crystal & symmetry & case & experiment & theory & result \\
\hline
Ca4Te3Se & Pm-3m & - & - & SevenNet-0 (machine-learned potential) & bulk modulus B 43 GPa \\
BaCdSbF & P4/nmm & - & volume = 25.53 Å³/atom (200 K, diffraction) & RPBE & mean atomic volume 28.2 Å³ per atom \\
Hf$_{2}$S$_{2}$SeTe & #8 & +1.5% shear strain between [010] and [100] & - & DFT (LDA) & DOS within ~0.4 eV of E$_{F}$ 0.184 states/eV per atom; strain-induced change in total energy 0.302 meV/atom; shear stress component 0.288 GPa \\
Co-Ni-Al compound CoNi$_{6}$Al & #123 & - & - & DFT (PBEsol) & DOS within ~0.2 eV of E$_{F}$ 1.097 states/eV per atom; spin polarisation of the electronic states near the Fermi level -62.17 %; largest atomic spin magnetic moment 1.898 μB \\